HfZrPtS6 (P3m1, no. 156) / LDA / hole conductivity effective mass (directional harmonic mean) 0.958 m_e / isotropic shear modulus μ (Hill approximation) 38.54 GPa / Hill-averaged Young's modulus 93.76 GPa / C11 170.2 GPa / C12 41.05 GPa
AuSn2 (Pnnm, no. 58), +4.5% isotropic strain within the (010) plane / rev-vdW-DF2 (remark: doubtful: it relaxed to a cell whose proportions differ from the given one's by over 8%; without LO-TO splitting) / highest phonon wavenumber at q = 0 (without LO–TO splitting) 148 cm-1
LaY3P4 (Pm-3m, no. 221) / PET-OMAD-S (machine-learned potential) / isotropic shear modulus μ (Hill approximation) 44.19 GPa / Hill-averaged Young's modulus 114.0 GPa / maximum phonon frequency at Γ (simulation cell) 267.4 cm-1 / ΔH_mix relative to LaP (Fm-3m) and YP (Fm-3m) 40.17 meV atom⁻¹ / VRH Poisson's ratio 0.289 / polycrystalline P-wave velocity 5.636 km s⁻¹
Mo2Si2C (P63/mmc) / GGA-PBEsol / min. optical phonon freq. at Γ (imag. as negative) 49.86 cm-1 / phonon contribution to the basal-plane electrical resistivity at 300 K 26.78 uOhm cm / phonon-induced electrical resistivity in the c direction at 300 K 54.93 uOhm cm / electron-phonon interaction constant lambda 0.806 / electron mean free path at 300 K 3.466 nm
Ga3AlAs2Bi2 (P3m1, no. 156), in the Ga3AlAs2Sb2 lattice / GGA-PBEsol / D(E) averaged from about 0.2 eV below to about 0.2 eV above E_F 0.128 states/eV per atom
NbS2Cl2 (C2/m, no. 12) / r²SCAN+D3(BJ) / avg. 1NN shell distance (S site) 2.008 Å
NaRhS2 (R-3m, no. 166) / r²SCAN / formation energy from the elements -1.0 eV atom⁻¹
TlSe-type InGaTe2 / PET-OMAD-S (machine-learned potential) / min. optical phonon freq. at Γ (imag. as negative) -25.97 cm-1
YRu2Ga3 (P6/mmm) / HSE / formation energy from the elements -0.5 eV atom⁻¹
PbCdTe2 (P3m1) / HSEsol / calculated VBM–CBM gap 1.0 eV
BaPtCuZn (R3m, no. 160) / GGA-PBEsol / in-plane ρ_0 × λ (⊥ c) 15.49 10⁻¹⁶ Ω m² / ρ_0λ along c 35.39 10⁻¹⁶ Ω m² / VRH Poisson's ratio 0.324 / polycrystalline P-wave velocity 3.337 km s⁻¹ / shear sound speed (polycrystalline) 1.702 km s⁻¹ / θ_D from elastic constants 201.7 K
BaSrAu2Ga2Sn4 (Amm2, no. 38) / HSE (remark: without LO-TO splitting) / highest phonon wavenumber at q = 0 (without LO–TO splitting) 203 cm-1
CsZn2BO3Cl2 (R32, no. 155) / GGA-PBEsol / min. optical phonon freq. at Γ (imag. as negative) 35.56 cm-1 / average high-frequency dielectric constant 2.579 / orientationally averaged refractive index in the long-wavelength limit 1.606 / Δn (n_e − n_o) -0.003
YNbO4 (I4_1/amd, no. 141) / PET-MAD-S 1.6 (machine-learned potential) / average volume per atom 15 A^3/atom [experimental value: YNbO4 (C2/c): volume = 12.22 Å³/atom (diffraction)]
CsSnFBr2 (P2_1/m, no. 11), under 1.5 GPa pressure / r²SCAN / average volume per atom 29 A^3/atom
BeHg3TeS3 (R3m, no. 160), -0.8% [1-100] uniaxial strain / HSE (remark: without LO-TO splitting) / highest phonon wavenumber at q = 0 (without LO–TO splitting) 504 cm-1